First-principles data

Within PBEsol, CrNi₂S₄ [P1̄, #2] (remark: not the ground state) is found to have a formation enthalpy of -0.54 eV/atom. C5H5NO3S [P21/c] (at 2 GPa) was studied in r2SCAN+D3(BJ) (remark: without LO-TO splitting), where its highest phonon wavenumber at q = 0 (without LO–TO splitting) equals 3284 cm-1. Within r2SCAN, ZrPd₇Pt [Imm2, #44] is found to have a density of electronic states g(E) within roughly 0.2 eV on either side of the Fermi level of 0.862 states/eV per atom. Within PBEsol+DMFT, Fe2Co3Ga [P-3m1] (+3% biaxial strain in the (0001) plane) is found to have a largest long-lived d-shell local moment in the paramagnetic state of 2.570 Bohr magnetons and a max. instantaneous d moment of 2.785 Bohr magnetons. Ta5W2 [C2/m] (-1.5% biaxial strain in the (001) plane) was studied in EAM (force field), where its elastic strain energy equals 7.504 meV/atom and its average in-plane stress (σxx + σyy)/2 (tensile > 0) equals -4.629 GPa. Within SCAN0, ZrS₃ (zirconium trisulphide) [P2₁/m, #11] (-1.5% uniaxial strain parallel to [001]) is found to have a calculated smallest direct gap of 3.004 eV. Measurements on unstrained ZrS3 (ZrSe3 type, P21/m) find a smallest direct gap of 2.57 eV (single crystal, E perpendicular to b, optical absorption). Ag2LiSbS4 [I-42m] was studied in PBEsol, where its ρ_calc equals 4.285 g/cm³, its average distance from each atom to its closest neighbor equals 2.421 Å, its lattice parameter along the a axis equals 5.707 Å, its lattice parameter c equals 11.25 Å and its avg. NN distance at the S site (4 neighbors) equals 2.460 Å. NbMo₆Cr [Cmmm, #65] was studied in PBEsol (remark: without LO-TO splitting), where its highest phonon wavenumber at q = 0 (without LO–TO splitting) equals 282 cm-1. A15 Ti3Ir [Pm-3n] (+0.75% uniaxial strain along [110]) was studied in HSE06, where its calculated Eg equals 0.00 eV. In experiments on unstrained Ti3Ir (Pm-3n), the band gap is 0 eV (a metal, no gap). CoNiAl [P3m1, #156] was studied in PBEsol, where its polycrystalline transverse sound velocity equals 3.335 km/s and its Debye temperature from elastic wave velocities equals 487.5 K. Within DD-r2SCANH+SOC, C₅H₃IN₂O₂ [P1, #1] (under 4 GPa pressure) is found to have an energy at which optical absorption first reaches 10 per micrometre of 2.979 eV, a R at 589 nm of 14.46 %, a real refractive index (589 nm) of 2.227, an extinction coefficient at 589 nm of 0.000, a real refractive index (193 nm) of 1.932 and an extinction coefficient at 193 nm of 0.837. Fe₁₃Ni [Amm2, #38] was studied in r2SCAN (remark: doubtful: it relaxed to a cell whose proportions differ from the given one's by over 8%), where its calculated Eg equals 0.00 eV.